Simulation summary

Formula, Space group, System, Method, Remark, Result, experimental value
C2H8N4O3, #14, pressure: 1 GPa, r2SCAN+D3(BJ), -, atomic volume 8 A^3/atom, "C2H8N4O3 (P21/c) at ambient pressure: volume = 8.65 Å³/atom (293 K, diffraction)"
CaPdO3, #194, -, mBJ, -, calculated bandgap energy 2.7 eV, -
Ni6Zn2N, #123, -, DFT (LDA), doubtful: it includes the strain energy of another functional's geometry, ΔEf -0.3 eV atom⁻¹, -
ordered KTa0.5Nb0.5O3, #8, +1% [001] uniaxial strain, DFT (r2SCAN), -, electron effective mass m* 0.65 m0, -
Cd5BeS3Te3, #8, -, AM05+U, -, electron effective mass m* 0.11 m0, -
Ta8Cr, I4/mmm, -, MACE-MPA-0 (machine-learned potential), -, Hill-averaged shear modulus GH 53.45 GPa; Young's modulus (Voigt–Reuss–Hill average) 147.8 GPa; elastic stiffness constant C11 289.1 GPa; elastic stiffness constant C12 167.8 GPa; elastic stiffness constant C13 172.2 GPa; elastic stiffness constant C33 284.6 GPa, -
VPt2S6, #148, magnetic ordering: ferromagnetic, mBEEF, doubtful: it includes the strain energy of another functional's geometry, ΔEf -0.5 eV atom⁻¹, -
Pb2HfTiO6, P4/mmm, -, DFT (r2SCAN), doubtful, electron effective mass m* 0.80 m0, -